Calculated properties

We ran HSE06 on MgTi2C (R-3m) and found that its mean atomic volume is 15.1 Å³/atom. When zinc-blende CdS (F-43m) (+3% biaxial strain in the (111) plane) is calculated with PET-MAD-S 1.6 (machine-learned potential), the lattice thermal conductivity at 300 K, averaged over x, y and z is 15.69 W m⁻¹ K⁻¹, the phonon thermal conductivity κ_ph in the plane normal to c at 300 K is 15.90 W m⁻¹ K⁻¹, the c-axis κ_lat at 300 K is 15.27 W m⁻¹ K⁻¹ and the orientation-averaged phonon thermal conductivity at 300 K for isotopically pure material is 16.35 W m⁻¹ K⁻¹. Measurements on unstrained CdS (P63mc) find a thermal conductivity of 20 W/(m K) (283 K, handbook value). Measurements on unstrained CdS (greenockite, P63mc) find a thermal conductivity of 14 W/(m K) (in the basal plane). Measurements on unstrained CdS (wurtzite, P63mc) find a thermal conductivity of 0.2 W/(cm K) (along c).